Computed values

Formula, Symmetry, System, Theory, Remark, Result, measured
ScSH, "P-6m2, hexagonal", -, hybrid DFT (HSE06), -, computed smallest direct gap 1.643 eV, -
orthorhombic CaZrO3, Pnma, +0.8% uniaxial strain along [010], PET-OMAD-S (machine-learned potential), -, "energy relative to the unstrained cell 0.593 meV/atom; uniaxial stress, positive in tension 1.861 GPa", -
VSn3S7Se, "P3m1, trigonal", -, MVS, -, net magnetic moment 0.08 μB/atom, -
NbSnAs, "P4/nmm, tetragonal", -, DFT (PBEsol), -, bulk modulus 129 GPa, -
Fe5CoPt6, "Immm, orthorhombic", -, GAM, -, net magnetic moment 1.69 μB/atom, -
MoPd2Cu, I4/mmm, -, DFT (r2SCAN), -, density of states within about 0.2 eV of the Fermi level 0.753 states/eV per atom; mean Fermi velocity 3.113 10⁵ m/s, -
Th4N2Bi2SO, "C222, orthorhombic", -, v2-sregTM, -, median energy of the optical transitions 2.255 eV, -
ZrW2Se8, "P-3m1, trigonal", -, rVV10, -, volume 29.6 Å³/atom, -
pentaerythritol (C5H12O4), -, -, rVV10, -, hole mass (harmonic mean over directions) 3.039 m_e, -
Sn3PbO8, "Pm, monoclinic", -1% (001) biaxial strain, DFT (PBEsol), -, onset of strong absorption (10 per μm) 2.463 eV; reflectance at 589 nm 19.42 %; refractive index at 589 nm 2.525; extinction coefficient at 589 nm 0.328; refractive index at 193 nm 2.225; extinction coefficient at 193 nm 0.536, -
Sr2Au4AgSn3, "P-4m2, tetragonal", -1% (001) biaxial strain, PET-OMat-S (machine-learned potential), -, "energy relative to the unstrained cell 0.610 meV/atom; mean in-plane stress, positive in tension -0.339 GPa", -
Fe5Ni3, I4/mmm, -, DFT (r2SCAN), -, formation energy -0.01 eV/atom, -
Cu3SbS4, "P-43m, cubic", -, PET-MAD-S 1.6 (machine-learned potential), without LO-TO splitting, highest zone-center phonon frequency 337 cm-1, "Cu3SbS4 (I-42m): highest zone-centre phonon = 340 cm⁻¹ (nanostructure, micro-Raman)"
TaPtS2Te2, "P2/m, monoclinic", -, vdW-DF-cx, -, volume 21.9 Å³/atom, -
Zr3IrCoNiAl3, "P-62m, hexagonal", -, hybrid DFT (HSE06), doubtful: it includes the strain energy of another functional's geometry, energy relative to the P-6 order 1.797 meV/atom, -
ScNi4Co, "F-43m, cubic", -, SevenNet-l3i5 (machine-learned potential), -, bulk modulus 176 GPa, -
RuGe3O8, "Immm, orthorhombic", with the lattice vectors of RuIr3O8, MS2, -, largest spin moment on one atom 1.453 μB, -
RuB, P-6m2, "+1.6% uniaxial strain along [11-20], other dimensions held", optB88-vdW, -, "density of states within about 0.2 eV of the Fermi level 0.309 states/eV per atom; mean Fermi velocity 6.144 10⁵ m/s; energy relative to the unstrained cell 4.021 meV/atom; uniaxial stress, positive in tension 7.604 GPa", -
Ga5AsSb4, "I-4, tetragonal", +1.5% (110) biaxial strain, DFT (r2SCAN), -, volume 28.1 Å³/atom, -
MoNi3Ag4, "R3m, rhombohedral", with the lattice vectors of CoNi3Ag4, DFT (r2SCAN), -, net magnetic moment 0.22 μB/atom, -
Sn4ZnTe5, "R-3m, rhombohedral", -, DFT (PBEsol), -, formation energy -0.25 eV/atom, -
W5TaNi2, P-4m2, -, EAM (force field), without LO-TO splitting, highest zone-center phonon frequency 300 cm-1, -
Ca2FeBiO6, "C2/m, monoclinic", -, DFT (LDA), not the ground state; doubtful, formation energy -2.36 eV/atom, -
Nb4Ga3, "P6/mmm, hexagonal", uniaxial strain ε = +1% along [1-100], hybrid DFT (HSE06), -, computed band gap 0.00 eV, -
BaSrZr3O8, "Cm, monoclinic", -, DD-r2SCANH, -, computed smallest direct gap 7.121 eV, -
CdSn3Se4, "R-3m, rhombohedral", -, DFT (r2SCAN), -, formation energy -0.46 eV/atom, -
Ba3Mn2S6, I4/mmm, spins alternating (100) planes, DFT (r2SCAN), -, net magnetic moment 0.00 μB/atom, -
chalcopyrite copper aluminum sulfide, "I-42d, tetragonal", -, MACE-MPA-0 (machine-learned potential), -, volume 18.8 Å³/atom, volume = 18.57 Å³/atom (diffraction)
La2Pt2Pd4B, "I4/mmm, tetragonal", +1% (001) biaxial strain, OFR2, -, computed band gap 0.00 eV, -
DyCu2Pb, "Fm-3m, cubic", -, DFT (r2SCAN), -, computed band gap 0.00 eV, -
Zn2Hg3Te5, "I-4m2, tetragonal", -, Stillinger-Weber (force field), -, bulk modulus 46 GPa, -
PtGe3Ni2Si3, "Amm2, orthorhombic", at 16 gigapascals, DFT (r2SCAN), doubtful, density of states within about 0.2 eV of the Fermi level 0.357 states/eV per atom, -